## MnBaSb [P4/nmm]
DFT (LDA) results
remark: not the ground state
net magnetic moment μ: 1.2 μ_B/atom

## monoclinic zinc tungstate, (010) in-plane biaxial strain of -1%
DFT-PBEsol results
electron effective mass m*: 1.26 m_0

## RbMgAs [P4/nmm]
PBEsol+D3(BJ) results
ΘD (elastic): 239.4 K

## Ni3PdRu2GeSi2 [Ama2]
DFT-PBEsol results
formation energy: -0.5 eV per atom

## copper metavanadate [P-1]
PBEsol+DMFT results
largest paramagnetic-state d-shell local moment at long times: 0.775 μ_B
maximum equal-time d-shell moment: 1.451 μ_B

## C7H5NTe5 [P-1]
rVV10 results
volume: 17 Å^3/atom

## VBiF6 [Fm-3m]
DFT-PBEsol results
remark: doubtful: the average over energy may be far from the value at the Fermi level itself, and can even change the other way
near-Fermi-level density of states (DOS, window half-width ≈ 0.2 eV): 0.998 states/eV per atom

## titanium dioxide [Pnma]
DFT-HSE06 results
calculated band gap: 4.8 eV
measured: TiO2 (anatase, I41/amd): band gap 3.3 eV (powder, UV-vis diffuse reflectance)

## tantalum diarsenide [C2/m], +3% strain applied along the [010] axis
DFT-r2SCAN results
energy relative to the unstrained structure: 9.834 meV per atom
uniaxial stress (tension positive): 5.793 GPa

## BiSnHg [I4mm]
mBEEF results
remark: doubtful: it relaxed to a cell whose proportions differ from the given one's by over 8%
calculated band gap: 0.0 eV

## Al5CoIr4 [P4/mmm], (001) in-plane biaxial strain of +2.4%
DFT-PBEsol results
near-Fermi-level density of states (DOS, window half-width ≈ 0.2 eV): 0.254 states/eV per atom
spin polarisation in the vicinity of the Fermi level: 5.29 %
max. atomic spin moment ms: 0.493 μ_B
mean biaxial stress (tension positive): 9.368 GPa

## Nb3Si2 [P4/mbm], (100) in-plane biaxial strain of +0.8%
WC results
calculated band gap: 0.0 eV

## SnH3Br [Cmc21]
HSE06+D3 results
remark: without LO-TO splitting
highest optical phonon frequency at Γ: 2007 cm-1

## ordered Mg0.75Hg0.25Se [Pmm2]
DFT-PBEsol results
volume: 27 Å^3/atom

## NiAgCu2 [P2/m], +2% biaxial strain in the (100) plane
SOGGA results
near-Fermi-level density of states (DOS, window half-width ≈ 0.2 eV): 0.506 states/eV per atom
Fermi velocity averaged over the Fermi surface: 5.108 10⁵ m/s
energy relative to the unstrained structure: 8.477 meV per atom
mean biaxial stress (tension positive): 5.527 GPa

## ordered In0.5Ga0.5As0.25Sb0.75 [P3m1]
DFT-PBEsol results
Voigt–Reuss–Hill shear modulus: 23.28 GPa
Hill-averaged Young's modulus: 60.07 GPa
elastic stiffness constant C11: 78.27 GPa
elastic stiffness constant C12: 34.59 GPa
elastic stiffness constant C13: 26.15 GPa
elastic stiffness constant C33: 100.2 GPa